First-principles data

With TM, we obtain for HfSnS₂Te₂ in P3m1, #156 (remark: doubtful: it includes the strain energy of another functional's geometry) a formation energy of -0.58 eV per atom.

With vdW-DF-C09, we obtain for CuAgSe4O10 in P-1 a largest spin moment on one atom of 0.000 μB.

Calculations on LaZnSi in I4̄m2, #119 (using the LaAuSi cell parameters) with DFT-r2SCAN yield a density of states within about 0.2 eV of the Fermi level of 0.590 states/eV per atom, a Drude plasma energy (mean over directions) of 2.702 eV, a Drude plasma energy (in the basal plane) of 2.638 eV, a Drude plasma energy (along c) of 2.827 eV, a resistivity times mean free path, ρλ (mean over directions) of 21.58 10⁻¹⁶ Ω m² and a resistivity times mean free path, ρλ (in the basal plane) of 23.93 10⁻¹⁶ Ω m².

With DFT-HSE06, we obtain for Sr₃V₂O₈ in R3̄m, #166 (+3% isotropic strain within the (101̄0) plane) a calculated smallest direct gap of 5.418 eV. Measurements on unstrained Sr3V2O8 (R-3m) find a band gap of 3.45 eV (powder, 295 K, UV-visible diffuse reflectance).

With DFT-PBEsol, we obtain for L11 AgSbTe₂ a density of 7.465 g/cm³, a mean distance to the nearest neighbour of 2.967 Å, a lattice constant a of 4.282 Å, a lattice constant c of 20.37 Å and a mean distance from the Sb site to its 6 nearest neighbours of 3.069 Å. When it is measured, a = 4.295, c = 21.073 Å (neutron powder diffraction). When AgSbTe2 (Fm-3m) is measured, the density is 7.12 g/cm³ (composition may be Ag19Sb29Te52).

Calculations on TiNbAl₆ in P4/mmm, #123 with SevenNet-0 (machine-learned potential) (remark: without LO-TO splitting) yield a highest zone-center phonon frequency of 332 cm⁻¹.

With DFT (LDA), we obtain for BaAlP₂O₈ in P3̄m1, #164 a density of states within about 0.4 eV of the Fermi level of 0.480 states/eV per atom.

Calculations on BaZrF6 in Cmme (-1.5% biaxial strain in the (001) plane) with DD-r2SCANH yield a calculated smallest direct gap of 11.93 eV.

With BEEF-vdW, we obtain for AlGaS₃ in Cc, #9 a longitudinal speed of sound in a polycrystal of 4.787 km/s, a transverse speed of sound in a polycrystal of 2.924 km/s and an elastic Debye temperature of 339.6 K.

With PET-OMat-S (machine-learned potential), we obtain for Cu₂ZrSTe₂ in C2/m, #12 a formation energy of -0.65 eV per atom.

With r2SCANh, we obtain for Sr2CuO2Cl in R-3m a calculated smallest direct gap of 3.882 eV.

With DFT-r2SCAN, we obtain for KMgCuSe₂ in P2/c, #13 (pressure: 2 GPa) a calculated smallest direct gap of 2.319 eV.

Calculations on RbTlSe in R3m, #160 with r2SCAN+D3(BJ)-ATM yield a volume of 36.6 Å³ per atom.

Calculations on La6AsP3Se2 in C2 (+2.4% biaxial strain in the (100) plane) with PET-OMat-S (machine-learned potential) yield an energy relative to the unstrained cell of 9.960 meV/atom and a mean in-plane stress, positive in tension of 2.341 GPa.

Calculations on AgIn₃As₂Te₂ in P4̄m2, #115 with DFT-r2SCAN yield a bulk modulus of 49 GPa.

Calculations on CdRh₂ in Fd3̄m, #227 with HSEsol yield a calculated band gap of 0.00 eV.

With PET-OMAD-S (machine-learned potential), we obtain for SrHN in I4mm an elastic constant C44 of 9.96 GPa and a Poisson's ratio (Hill average) of 0.313.

Calculations on ZrAuIn in F-43m with GAM yield a calculated smallest direct gap of 0.488 eV.

With DFT-PBEsol, we obtain for BaSb2O6 in P4/mmm (-2% biaxial strain in the (001) plane) a lowest optical phonon at the zone centre (negative if imaginary) of 116.4 cm⁻¹.

Calculations on Be₂ZnCdTe₄ in Pm, #6 with DFT-HSE06 yield a calculated smallest direct gap of 2.502 eV.

With DFT-HSE06, we obtain for Ba₃Si₅ in P6̄2m, #189 a bulk modulus of 43 GPa.

Calculations on Ag₄SSe in P4mm, #99 with DFT-HSE06 yield a volume of 25.8 Å³ per atom.

Calculations on SrZrSi₂O₇ in C2, #5 (-1% isotropic strain within the (001) plane) with DFT-PBEsol yield a static dielectric constant of 11.9.

Calculations on Mg₂ZrN₂ in P3̄m1, #164 with DFT-HSE06 yield a lowest optical phonon at the zone centre (negative if imaginary) of 162.1 cm⁻¹.